First-principles data

SnS2 (P21/c) | HSE06+D3 | calculated lowest direct band-gap energy E_dir 3.051 eV [experiment: SnS2 (P-3m1): smallest direct gap 2.88 eV (optical measurement)]
Zn6N (P-31m), on the lattice of Cr6N | TM | DOS near E_F (about ±0.2 eV) 0.452 states/eV per atom
C10H10Br4N2Pt (C2/m), +3% shear strain between [001] and [010] | rVV10 (remark: doubtful) | hole effective mass (harmonic mean over directions) 2.744 m₀
BaSrAu4Sn4 (P4mm) | r²SCAN | E_form -0.6 eV/atom
CeNi3B2 (P6/mmm) | PBEsol+SOC | DOS near E_F (about ±0.2 eV) 1.429 states/eV per atom
MnFe2Pd2Ni7 (Pmm2), +3% biaxial strain in the (001) plane, other dimensions held | MACE-MPA-0 (machine-learned potential) | E_strain 24.37 meV/atom | average in-plane stress (σ_xx + σ_yy)/2 (tensile > 0) 9.880 GPa
Hf3Ir2PdGaAl2 (Amm2) | LAK | optical reflectivity at a wavelength of 589 nm 53.69 % | n(589 nm) 3.664 | k (589 nm) 3.145 | n(193 nm) 1.713 | k (193 nm) 2.458
VW3 (Immm) | r²SCAN | DOS near E_F (about ±0.2 eV) 0.376 states/eV per atom | average Fermi velocity 7.175 10⁵ m/s
Fe7Ga (I4/mmm) | MACE-MPA-0 (machine-learned potential) | VRH shear modulus G 81.57 GPa | Young's modulus (Voigt–Reuss–Hill average) 213.0 GPa | elastic tensor component C11 314.5 GPa | elastic tensor component C12 79.10 GPa | elastic tensor component C13 154.3 GPa | elastic tensor component C33 237.1 GPa
Sr2CdZnO2Te2 (P3m1) | GGA-PBEsol | static dielectric constant κ 12
ordered CuS0.75Se0.25 (P-4m2) | LDA | DOS near E_F (about ±0.2 eV) 0.781 states/eV per atom
LaLuSbBi (R3m) | MACE-MPA-0 (machine-learned potential) | lowest q = 0 optical phonon frequency ν_opt (minus sign if imaginary) 90.30 cm-1
CsRb2AsO4 (I-42m) | r²SCAN | average volume per atom 22 Å3/atom
MnSnCl6 (P312) | MACE-MPA-0 (machine-learned potential) (remark: not the ground state; without LO-TO splitting) | highest phonon wavenumber at q = 0 (without LO–TO splitting) 253 cm-1
RbBaRhF6 (F-43m) | GGA-PBEsol (remark: doubtful) | hole effective mass (harmonic mean over directions) 5.962 m₀
ZrTa2Ti3Ge2Si (Amm2) | vdW-DF-cx | DOS near E_F (about ±0.2 eV) 0.351 states/eV per atom